## AlHKSb [R3m]
PBEsol+D4 results
directionally averaged hole effective mass (harmonic mean): 0.266 m0
Hill shear modulus: 17.03 GPa
Hill Young's modulus EH: 42.68 GPa
stiffness matrix element C11: 67.75 GPa
stiffness matrix element C12: 24.79 GPa

## TaB2 [I41/amd]
MACE-MPA-0 (machine-learned potential) results
Hill shear modulus: 254.7 GPa
Hill Young's modulus EH: 607.1 GPa
stiffness matrix element C11: 580.0 GPa
stiffness matrix element C12: 200.5 GPa
stiffness matrix element C13: 179.1 GPa
stiffness matrix element C33: 679.7 GPa
experiment: TaB2 (P6/mmm): shear modulus 228 GPa (powder), Young's modulus 551 GPa (powder)

## BaSrPdMg [R3m]
r2SCAN results
resistivity ρ at 300 K: 42.1 μΩ cm

## BaPbCl4 [P4/mmm]
optB88-vdW results
directionally averaged hole effective mass (harmonic mean): 1.554 m0
Hill shear modulus: 10.58 GPa
Hill Young's modulus EH: 28.87 GPa
stiffness matrix element C11: 50.19 GPa
stiffness matrix element C12: 32.89 GPa

## CuI6Sr2 [C2/m]
r2SCAN+rVV10 results
lowest Γ-point phonon frequency excluding acoustic modes (imaginary reported as negative): -48.42 cm-1

## Hg6S5Se [R3m]
PBEsol results
average volume per atom: 25.9 Å³/atom

## In2GaP3 [I-4m2], at 4 GPa
PBEsol results
remark: without LO-TO splitting
ω_max(Γ): 362 cm-1

## BaF6Si [Fm-3m]
N12 results
Hill shear modulus: 17.84 GPa
Hill Young's modulus EH: 47.74 GPa
stiffness matrix element C11: 122.3 GPa
stiffness matrix element C12: 12.39 GPa
stiffness matrix element C44: 6.38 GPa

## In5LuRu [P4/mmm]
HSE06 results
bulk modulus: 81 GPa

## Lu2NS [P63/mmc]
r2SCAN-L results
remark: doubtful: it includes the strain energy of another functional's geometry
heat of formation: -1.98 eV per atom

## Ca2Au2AsP [P3m1]
PET-MAD-S 1.6 (machine-learned potential) results
stiffness matrix element C44: 25.95 GPa
Poisson's ratio (Voigt–Reuss–Hill average): 0.287
aggregate compressional wave velocity VP: 3.892 km/s
speed of sound (shear waves, polycrystal): 2.127 km/s
elastic Debye temperature θD: 253.3 K

## F6HgPb [R-3]
PBEsol results
average nearest-neighbour interatomic distance: 2.115 Å
mean distance d_avg of the 6 nearest atoms from the Pb site: 2.091 Å

## Cd4S3Se2Zn [Imm2]
PBEsol results
lowest Γ-point phonon frequency excluding acoustic modes (imaginary reported as negative): 35.21 cm-1

## KHS [P21/m], +1.2% biaxial strain in the (001) plane
PET-OMAD-S (machine-learned potential) results
average volume per atom: 22.7 Å³/atom

## GaLi2Pd [F-43m]
PET-OMAD-S (machine-learned potential) results
remark: without LO-TO splitting
ω_max(Γ): 419 cm-1

## ScNbO4 [Cmc21], +0.8% biaxial strain in the (001) plane
PET-MAD-S 1.6 (machine-learned potential) results
average volume per atom: 12.8 Å³/atom